crystal; symmetry; experiment; theory; remark; result
beta-selenium tetrachloride; -; volume 27.18 Å³/atom (diffraction); LAK; -; volume 27.1 Å³ per atom
orthorhombic Ba4B11O20F; Cmc2_1, No. 36; -; PBEsol; -; formation energy -2.77 eV per atom
monoclinic KEuGeS4; P2_1, No. 4; -; PBEsol, harmonic, on the crystal relaxed again in that; without LO-TO splitting; highest zone-center phonon frequency 401 cm⁻¹
monoclinic LaPO4 (lanthanum phosphate); P2_1/c, No. 14; bulk modulus 125 GPa (single crystal, high-pressure single-crystal X-ray diffraction); BLYP, Reuss's bound, as under hydrostatic pressure; -; bulk modulus 93 GPa